Simulation summary

compound	space group	case	measured	functional	computed band-gap energy [eV]
rhombohedral V2IrC	R3m	-	-	MS2	0.0
orthorhombic ordered In0.25Al0.75N	Amm2	uniaxial [100] strain of -0.8%	-	MN15-L	2.3
monoclinic Cu2HgGeSSe3	Cm	at 2 gigapascals	-	hybrid DFT (HSE06)	0.8
Zn2AlGaP2O2	Pc	-	-	hybrid DFT (HSE06)	2.1
cubic Mo6RuAl	Pm-3	-	-	hybrid DFT (HSE06)	0.0
tetragonal SrPb2Bi	P4/mmm	(110) biaxial strain, ε = +0.8%	-	hybrid DFT (HSE06)	0.0
tetragonal ordered Cd0.5Zn0.5SiAs2	I-4	(100) biaxial strain, ε = -1%	-	PBE0	2.4
monoclinic HfNb2C2	C2/m	-	-	hybrid DFT (HSE06)	0.0
rhombohedral Y2SbTe	R3m	-	-	hybrid DFT (HSE06)	0.0
orthorhombic tungsten disilicide	Fddd	-	WSi2 (hexagonal, P6222): band gap 0.4 eV (film, from temperature dependence of resistivity, resistivity versus temperature)	optB88-vdW	0.0
tetragonal Au2Cu	I4/mmm	-	-	DFT-LDA	0.0
orthorhombic PbCd3Se3Te	Pmm2	(010) biaxial strain, ε = +1.5%	-	B3LYP	2.3
orthorhombic ordered Mg0.25Cd0.5Zn0.25S	Pmm2	-	-	hybrid DFT (HSE06)	2.8
trigonal ordered Mg0.25Cd0.75S0.75Se0.25	P3m1	(0001) biaxial strain, ε = -2.4%	-	SCAN0	2.8
LaAu2Zn2	I4/mmm	+1.5% uniaxial strain along [001], other dimensions held	-	HISS+SOC	0.0
tetragonal K2TiH5	P4/mmm	constrained to the K2CrH5 lattice	-	PBEsol+DMFT	0.0
In4Ga2P3Sb3	Pmm2	-	-	r2SCAN+D4	0.1
CsKZn2P2	P-3m1	-	-	RS-DDH	1.3
hexagonal Hf5Zn	P-62m	-	-	rVV10	0.0
tetragonal PoAlGaTe4	I-4	-	-	DSH	2.1
CuGa2AsTe2	I-4m2	-	-	rSCAN	0.3
tetragonal CaIr2BP	I4mm	-	-	hybrid DFT (HSE06)	0.0
triclinic ordered CsSbSe0.5Te1.5	P1	-	-	hybrid DFT (HSE06)	1.8
orthorhombic Mg6La4LiAg	Fmm2	-	-	hybrid DFT (HSE06)	0.0
TiSe2	R3m	-	TiSe2 (1T, normal state (1x1x1), P-3m1): band gap 0.08 eV (300 K, ARPES)	DFT-LDA	0.0
rhombohedral Hf2GaN	R3m	at 2.5 gigapascals	-	hybrid DFT (HSE06)	0.0
NbTaCr	Imma	-	-	hybrid DFT (HSE06)	0.0
tetragonal Cs2PbCl4Br2	I4/mmm	-	-	RS-DDH	3.4
cubic ScHfAu2	Fm-3m	-	-	HISS+SOC	0.0
tetragonal ordered AgIn0.5Ga0.5Te2	I-42m	-	AgIn0.5Ga0.5Te2 (alloy, I-42d): band gap 1.16 eV (film, 295 K, optical absorption edge)	HISS	1.0
Al4N3P	I-42m	-	-	hybrid DFT (HSE06)	1.9
Ca3MgCu2	P4/mmm	+0.5% biaxial strain in the (100) plane	-	DFT-LDA	0.0